DFT results

* monoclinic ordered In<sub>0.25</sub>Al<sub>0.75</sub>As<sub>0.25</sub>Sb<sub>0.75</sub> (Cm): HSE theoretical minimum direct energy gap 0.989 eV
* AlAsO4 (I-4): WC theoretical minimum direct energy gap 4.727 eV
* CaWO4 (P2/c): rev-vdW-DF2 theoretical minimum direct energy gap 3.509 eV
* Al4BP5 (R3m), on the lattice of Al4BAs5: HSE theoretical minimum direct energy gap 1.512 eV
* orthorhombic Ba<sub>2</sub>GeO<sub>4</sub> (Fddd): r2SCANh theoretical minimum direct energy gap 5.196 eV
* CsKLi2ZrSe4 (P2), -2% uniaxial strain along [100]: DD-PBE0 theoretical minimum direct energy gap 4.179 eV
* triclinic copper bismuth tungsten oxide (CuBiW<sub>2</sub>O<sub>8</sub>) (P1), (001) biaxial strain, ε<sub>∥</sub> = +1%, ε<sub>⊥</sub> = 0: r²SCAN (remark: doubtful: the k-points may have missed a band edge, or a crossing of bands) theoretical minimum direct energy gap 1.499 eV; vs experiment: unstrained CuBiW2O8 (P1): smallest direct gap 1.91 eV (powder, UV-visible absorption)
* Na2LiRhH6 (P-3m1), -0.8% biaxial strain in the (0001) plane: TPSS theoretical minimum direct energy gap 3.348 eV
* monoclinic ordered ZnSnS<sub>1.5</sub>Se<sub>0.5</sub> (Cm): HSE theoretical minimum direct energy gap 2.257 eV, m<sub>h</sub>* (harmonic average over directions) 1.008 m_e
* LiGaSSe (I212121), -3% biaxial strain in the (010) plane, other dimensions held: r²SCAN theoretical minimum direct energy gap 3.351 eV
* L-Mg<sub>2</sub>NF: HSE06@PBE theoretical minimum direct energy gap 3.568 eV
* monoclinic ordered CuAlSe<sub>0.5</sub>S<sub>1.5</sub> (C2), uniaxially strained by +2% along [010], zero transverse strain: GGA-PBEsol theoretical minimum direct energy gap 1.381 eV
* orthorhombic ordered In<sub>0.5</sub>Al<sub>0.5</sub>Sb (Pmm2): HSE theoretical minimum direct energy gap 1.119 eV
* trigonal potassium tin antimonide (KSnSb) (P3m1): M06-SX theoretical minimum direct energy gap 0.709 eV
* triclinic Ru<sub>3</sub>As<sub>7</sub>P<sub>5</sub> (P1), +3% [010] uniaxial strain: r2SCAN+D3(BJ) theoretical minimum direct energy gap 1.214 eV
* monoclinic ordered Si<sub>0.5</sub>Ge<sub>0.25</sub>Sn<sub>0.25</sub> (Cm), -0.5% [010] uniaxial strain: r²SCAN (remark: doubtful: the gap is so narrow that the bands may be crossed or inverted) theoretical minimum direct energy gap 0.324 eV
* rhombohedral sodium lanthanum thallium iodide (Na<sub>2</sub>LaTlI<sub>6</sub>) (R3), at p = 1 GPa: vdW-DF theoretical minimum direct energy gap 2.511 eV
* M'-type YTaO<sub>4</sub>: HSE theoretical minimum direct energy gap 6.125 eV; vs experiment: YTaO4 (C2/c): optical gap 5.0 eV (single crystal, absorption edge from Tauc plots of polarized transmittance)
* rhombohedral ordered In<sub>0.6</sub>Al<sub>0.4</sub>P<sub>0.4</sub>As<sub>0.6</sub> (R3m): GGA-PBEsol theoretical minimum direct energy gap 0.573 eV
* HgBr3 (C2): HSE12 (remark: doubtful: it relaxed to a cell whose proportions differ from the given one's by over 8%) theoretical minimum direct energy gap 3.645 eV
* Ca3MoO6 (C2/m): HSE theoretical minimum direct energy gap 3.804 eV
* orthorhombic Cu<sub>2</sub>SiS<sub>3</sub> (Cmc2<sub>1</sub>), ε<sub>biax</sub> = -1% in the (001) plane: HSE theoretical minimum direct energy gap 2.657 eV, energy relative to the unstrained structure 1.770 meV atom⁻¹, ⟨σ<sub>∥</sub>⟩ (tension positive) -1.614 GPa; vs experiment: unstrained Cu2SiS3 (Cc): band gap 2.56 eV (powder)
* trigonal barium calcium bromide (BaCa<sub>2</sub>Br<sub>6</sub>) (P-31m), uniaxially strained by +2.4% along [0001], zero transverse strain: TPSS theoretical minimum direct energy gap 5.105 eV
* CaBi2SnO6 (R3): r2SCAN0+SOC theoretical minimum direct energy gap 4.670 eV